Simulation summary

Task: estimate the DFT-r2SCAN result for PtCoO₂ (R3̄m) (uniaxial strain ∥ [0001]: +1.5%).
Answer: mean atomic volume 10.3 Å³/atom

Task: estimate the DFT-r2SCAN result for U4ReOsAl6 (P-3m1) (+1.5% uniaxial strain along [0001]) (remark: doubtful).
Answer: mean atomic volume 18.9 Å³/atom

Task: estimate the PET-OMat-S (machine-learned potential) result for Mg2PbHg4Se7 (R3m).
Answer: mean atomic volume 30.9 Å³/atom

Task: estimate the MACE-MPA-0 (machine-learned potential) result for Pt₅InGe (P4/mmm) (-1.5% biaxial strain parallel to (001)).
Answer: mean atomic volume 16.5 Å³/atom

Q: What does DFT-PBEsol give for AcRuCoO6 (P312) (-2% biaxial strain in the (10-10) plane)?
A: The mean atomic volume is 12.6 Å³/atom.

Task: estimate the DFT (LDA) result for Pb₃CdSe₄ (I4/mmm).
Answer: mean atomic volume 26.0 Å³/atom

Task: estimate the DFT (LDA) result for AuAlO2 (I-42d).
Answer: mean atomic volume 12.3 Å³/atom

Q: What does DFT-HSE06 give for Ag₂GaAsSe₄ (I4̄)?
A: The mean atomic volume is 26.6 Å³/atom.

When unstrained URh2Si2 (I4/mmm) is measured, the volume is 16.10 Å³/atom (diffraction).
Task: estimate the SevenNet-l3i5 (machine-learned potential) result for URh₂Si₂ (Fmmm) (+2.25% biaxial strain parallel to (110)).
Answer: mean atomic volume 16.8 Å³/atom

Task: estimate the rev-vdW-DF2 result for Al₂Se₃S₂ (Cm).
Answer: mean atomic volume 23.3 Å³/atom

Experiment gives Cl (Cmce) a volume of 28.86 Å³/atom (113 K, diffraction).
Task: estimate the r2SCAN+D3(BJ) result for Cl (Cmce).
Answer: mean atomic volume 26.0 Å³/atom

Task: estimate the DFT-PBEsol result for Ag₃Cu₃Ga₂ (Pmmm).
Answer: mean atomic volume 14.3 Å³/atom

Q: What does DFT-HSE06 give for HgGaAlSe₃Te (P1)?
A: The mean atomic volume is 27.9 Å³/atom.

Task: estimate the DFT-PBEsol result for GaIn5As3Sb3 (Pmm2) (+3.6% uniaxial strain along [100]).
Answer: mean atomic volume 30.8 Å³/atom

Task: estimate the PET-OMat-S (machine-learned potential) result for Sr₂CoAsO₆ (I4/m) (remark: not the ground state).
Answer: mean atomic volume 11.8 Å³/atom

Task: estimate the PET-OMat-S (machine-learned potential) result for HfCoGe (Pnma) (+4.5% biaxial strain parallel to (010)).
Answer: mean atomic volume 15.8 Å³/atom

Task: estimate the DFT-r2SCAN result for Sc2O (I41/amd).
Answer: mean atomic volume 15.6 Å³/atom

Q: What does SCAN+rVV10 give for TeAs₂ (P3̄m1)?
A: The mean atomic volume is 24.2 Å³/atom.

Q: What does DFT-PBEsol give for LaCrH₆ (R3̄m) (remark: not the ground state)?
A: The mean atomic volume is 9.0 Å³/atom.

Task: estimate the DFT-PBEsol result for Sr6IrO (P-31m) (+0.8% uniaxial strain along [0001]).
Answer: mean atomic volume 38.6 Å³/atom

Task: estimate the optPBE-vdW result for FeCoNi₂ (I4/mmm) (-2.4% biaxial strain parallel to (001)).
Answer: mean atomic volume 10.9 Å³/atom

Task: estimate the DFT-PBEsol result for Ge7Si2C3 (Cm).
Answer: mean atomic volume 16.4 Å³/atom

Q: What does DFT-HSE06 give for Sc4AuCu2Zn (R-3m)?
A: The mean atomic volume is 18.4 Å³/atom.

Task: estimate the rev-vdW-DF2 result for HfTiS₃Se (Pm).
Answer: mean atomic volume 21.1 Å³/atom

Task: estimate the MACE-MPA-0 (machine-learned potential) result for Ca4Ti3O10 (I4/mmm) (at 10 GPa).
Answer: mean atomic volume 11.5 Å³/atom

Q: What does DFT-HSE06 give for Sr₂Ca₂SiGe (Imma) (-3% biaxial strain parallel to (001))?
A: The mean atomic volume is 30.6 Å³/atom.

In experiments on unstrained As2Te3 (C2/m), the volume is 28.45 Å³/atom (diffraction).
Q: What does r2SCAN+D4 give for beta-As2Te3 (R-3m) (+0.75% biaxial strain in the (0001) plane)?
A: The mean atomic volume is 28.4 Å³/atom.

Q: What does DFT-PBEsol give for Co₄Ag₃ (R3̄m) (uniaxial strain ∥ [112̄0]: +0.75%)?
A: The mean atomic volume is 13.3 Å³/atom.

Experimentally, C14H10Br2 (P21/c) at ambient pressure has a volume of 11.83 Å³/atom (293 K, diffraction).
Task: estimate the rVV10 result for C₁₄H₁₀Br₂ (P2₁/c) (1 GPa).
Answer: mean atomic volume 10.4 Å³/atom

Measurements on C28H26N4S4 (P-1) find a volume of 10.55 Å³/atom (133 K, diffraction).
Task: estimate the HSE06+D3(BJ) result for C₂₈H₂₆N₄S₄ (P1̄) (remark: doubtful: the cell isn't fully relaxed).
Answer: mean atomic volume 10.4 Å³/atom

Task: estimate the r2SCAN+rVV10 result for zeta-Ta₄C₃.
Answer: mean atomic volume 12.2 Å³/atom

Task: estimate the DFT-PBEsol result for Pu₄As₃P (Pm3̄m) (+0.5% biaxial strain parallel to (001)).
Answer: mean atomic volume 23.6 Å³/atom